Computed values

HfTe2 (P63mc) by vdW-DF3-opt2 → volume 30.3 Å³/atom
Hf4NbS8Te2 (P3m1) by r2SCAN+rVV10 → volume 23.3 Å³/atom
CuTa2O6 (P-421m) by SevenNet-l3i5 (machine-learned potential) → volume 11.7 Å³/atom
MgZnSSe (Pm), +1.6% equibiaxial strain in (001) by r²SCAN → volume 23.1 Å³/atom
ZnNbVO6 (Cm), +1% uniaxial strain along [100] by r²SCAN → volume 11.7 Å³/atom
BaPd3Ge (Imma) by r2SCAN+rVV10 → volume 21.4 Å³/atom
LiAgIn2Sn2Se8 (Imm2) by PET-OMAD-S (machine-learned potential) → volume 25.2 Å³/atom
BaCo2O3 (Cmmm) by PET-OMat-S (machine-learned potential) → volume 15.5 Å³/atom
Be2GeSiAs4 (Ama2) by r²SCAN → volume 19.4 Å³/atom
Ga3AlPAs3 (Pmm2), +1.5% [100] uniaxial strain by HSE06 → volume 22.4 Å³/atom
CuMoSe4 (P-1), P-1 atomic arrangement with 67% mixed pairs by SevenNet-l3i5 (machine-learned potential) (remark: doubtful: a label or description may not fit the structure that was computed) → volume 20.2 Å³/atom
wurtsalt ZnZrN2 by HSE06 → volume 12.2 Å³/atom
Co3Cu7 (C2/m) by EAM (force field) → volume 11.6 Å³/atom
WRu3CoSi5 (P4mm), +1.2% equibiaxial strain in (001) by HSE06 → volume 12.4 Å³/atom
RuNiCu5Al (Pmm2), external pressure of 8 GPa by MACE-MPA-0 (machine-learned potential) → volume 11.8 Å³/atom
TaPt2Al2Ge (I4/mmm) by PET-OMat-S (machine-learned potential) → volume 15.6 Å³/atom
Pt2Si3 (P63/mmc), external pressure of 12 GPa by PET-OMat-S (machine-learned potential) → volume 15.2 Å³/atom
MoCrPt6 (P4/mmm), +1% equibiaxial strain in (100) by PBEsol → volume 14.9 Å³/atom
Ti2Ta2Se7Te (Pm) by rev-vdW-DF2 → volume 22.4 Å³/atom
TaIr3Mg2 (P4/mmm), at 5 GPa by r²SCAN → volume 15.0 Å³/atom
awaruite (Ni3Fe) by EAM (force field) → volume 11.1 Å³/atom; vs expt.: volume = 11.14 Å³/atom (diffraction)
Ni9GaGe2 (I4/mmm), I4/mmm order with 67% unlike pairs by PBEsol → volume 11.0 Å³/atom
TiCo (Pnma) by HSE06 → volume 12.9 Å³/atom
Al4W5 (I4/mmm) by PBEsol → volume 15.4 Å³/atom
KYbO2 (R-3m) by PBEsol → volume 15.0 Å³/atom
SrCdCr2O8 (I-4m2) by SCAN+rVV10 → volume 14.1 Å³/atom
Ag2MnGeO5 (P4/nmm) by PBE+U → volume 13.5 Å³/atom
TiPo (P63/mmc) by r2SCAN+SOC → volume 23.6 Å³/atom; vs expt.: volume = 22.66 Å³/atom (diffraction)
BaAl2In2O7 (P63/m), external pressure of 4.5 GPa by r2SCAN+rVV10 → volume 13.5 Å³/atom
CaCrF6 (R-3) by PBEsol (remark: doubtful: two programs disagree under PBEsol) → volume 15.8 Å³/atom; vs expt.: volume = 14.54 Å³/atom (diffraction)
Bi2GeO5 (Cmc21) by r²SCAN → volume 14.7 Å³/atom; vs expt.: volume = 14.46 Å³/atom (diffraction)
hexagonal La2O3 (P-3m1) by PBEsol → volume 16.0 Å³/atom; vs expt.: La2O3 (Ia-3): volume = 18.62 Å³/atom (diffraction)